Simulation summary

crystal & symmetry & case & functional & remark & result & experimental value \\
\hline
TiSn$_{2}$SiO$_{8}$ & #156 & - & MACE-MPA-0 (machine-learned potential) & doubtful: the cell and its end members may not have kept one structure & energy of mixing from TiSi3O8 and TiSn3O8 in the P3m1 structure 8.757 meV/atom & - \\
TiSn$_{2}$S$_{6}$ & #12 & 2D form, 2-layer & PBE+D3(BJ) & - & mean electron effective mass 1.01 electron masses & - \\
baddeleyite-type TaNO(001) slab & - & 10.1 Å thick film & HSE06@PBE & - & ionization potential 7.64 eV & - \\
manganese diboride & #191 & neutral vacant B site ($\mathrm{Va_{B}}$), boron-rich, 24 atoms/cell & DFT-PBE & doubtful: it includes the strain energy of another functional's geometry & formation energy 0.46 eV & - \\
wurtzite zinc monoxide(10$\bar{1}$0) slab & #186 & 11.2 Å thick film & HSEsol & - & electron affinity 4.62 eV & electron affinity 4.6 eV ((10-10) face) \\
Mg$_{3}$ZnO$_{4}$ & #221 & neutral vacant Mg site ($\mathrm{Va_{Mg}}$), vs. pure elements, 32 atoms/cell & DFT-PBEsol & - & formation energy 7.56 eV & - \\
BiVP2Br2 & Pm & - & HSEsol & - & theoretical band gap 0.00 eV & - \\
bcc wolfram(110) slab & - & 8.9 Å thick film & DFT-r2SCAN & - & work function 4.93 eV & work function 5.14 eV (single crystal, (110) face, 298 K) \\
Mg$_{2}$TiGeO$_{6}$ & #146 & Ta dopant on a Ti site ($\mathrm{Ta_{Ti}}$), on 1 of 4 sublattice sites & PET-OMat-S (machine-learned potential) & - & substitution energy 0.66 eV & - \\
YBi2O4Cl & P4/mmm & Cd substituting for Bi, 25% Cd & DFT-r2SCAN & doubtful & mean distance from the doped site to its 4 nearest neighbours 2.209 Å & - \\
copper monoxide & #131 & N dopant on an O site ($\mathrm{N_{O}}$), 12.5% N doping & DFT (LDA) & - & density of states within about 0.4 eV of the Fermi level 0.502 states/eV per atom & - \\
Ti$_{4}$CrWN$_{6}$ & #12 & - & DFT-PBEsol & - & net magnetic moment 0.18 μB per atom & - \\
SnGe$_{2}$Si$_{3}$N$_{8}$ & #6 & neutral vacant Ge site ($\mathrm{Va_{Ge}}$) (site 2 of 2), 28-atom supercell & DFT-PBE & doubtful: the moment doesn't fit the electron count, so bands are partly filled on this k-mesh & net spin moment of the cell 2.537 μB; largest spin moment on one atom 0.550 μB & - \\
TaMoSe$_{4}$ & #187 & neutral vacant Mo site ($\mathrm{Va_{Mo}}$), biaxially strained by -0.75% in the (0001) plane, supercell of 24 atoms, pure-element chemical potentials & PBE+D3(BJ) & - & formation energy 5.27 eV & - \\
Be$_{4}$Se$_{3}$S & #215 & - & DFT-PBEsol & - & highest zone-centre vibration of the computed cell 624.9 cm⁻¹; energy of mixing from BeSe and BeS in the F-43m structure 10.72 meV/atom & - \\
Bi2TaSbO8 & Immm & - & DFT-r2SCAN & - & mean electron effective mass 0.39 electron masses & - \\
molybdenum monocarbide(10$\bar{1}$0) slab & #194 & 12.6 Å thick film & DFT-PBE & - & work function 4.44 eV & MoC (phase not stated): work function 3.8 eV \\
1T-tantalum disulphide & #164 & P dopant on a S site ($\mathrm{P_{S}}$), on 1 of 18 sublattice sites & r2SCAN+D3(BJ) & - & substitution energy 1.43 eV & - \\
AlBN$_{2}$(11$\bar{2}$0) slab & #160 & 8.5 Å thick film & DFT-PBEsol & - & mean distance to the nearest neighbour 1.595 Å; distance between the film's outermost nuclei 7.425 Å; shortest distance between two atoms 1.460 Å & - \\
TiNiGeV(100) slab & #31 & 4.2 Å thick film & DFT-PBEsol & - & mean distance to the nearest neighbour 2.380 Å; distance between the film's outermost nuclei 2.671 Å; shortest distance between two atoms 2.246 Å & - \\
HfZr$_{3}$CN$_{3}$ & #156 & - & PET-OMAD-S (machine-learned potential) & - & bulk modulus 223 GPa & - \\
Sc3InN4 & Pmmm & C substituting for N (site 3 of 5), 1 in 16 & SevenNet-l3i5 (machine-learned potential) & - & substitution energy 2.24 eV & - \\
Sc$_{3}$In$_{2}$N$_{5}$ & #12 & - & DFT-PBE & - & lattice constant a 10.28 Å; lattice constant b 4.591 Å; lattice constant c 7.244 Å & - \\
yttrium monoantimonide & - & thin film exposing the (001) face, roughly 9 angstroms thick & DFT-PBE & - & density of states within about 0.2 eV of the Fermi level 0.133 states/eV per atom & - \\
bcc indium metal(110) slab & - & 10.7 Å thick film & LDA (VWN) & doubtful & density of states within about 0.2 eV of the Fermi level 0.485 states/eV per atom & - \\
diantimony tritelluride & #62 & 2D form, 1L nanosheet & PBE+D3(BJ) & - & electron affinity 4.01 eV & - \\
HfB2 & - & (11-20) film, about 8 Å thick & rev-vdW-DF2 & - & work function 4.65 eV & - \\
GaAl$_{4}$As$_{5}$(11$\bar{2}$0) slab & #160 & 4.1 Å thick film & SevenNet-l3i5 (machine-learned potential) & - & surface energy 0.55 J/m² & - \\
LaZn2 & Imma & - & DFT-PBEsol & - & volume 21.1 Å³ per atom & volume 23.00 Å³/atom (diffraction) \\
MgCd3S2Se2 & Cm & (010) surface, 10.5 Å film & DFT-PBE & - & electron affinity 4.14 eV & - \\
InAl$_{5}$N$_{6}$ & #8 & neutral vacant N site ($\mathrm{Va_{N}}$) (site 3 of 6), vs. pure elements, 36 atoms/cell & PET-OMat-S (machine-learned potential) & - & formation energy 4.59 eV & - \\
NiSi$_{3}$P$_{4}$ & #121 & Al dopant on a Si site ($\mathrm{Al_{Si}}$) (site 1 of 2), on 1 of 12 sublattice sites & DFT (LDA) & - & theoretical widest gap near the Fermi level 0.242 eV; theoretical gap between filled and empty levels 0.000 eV & - \\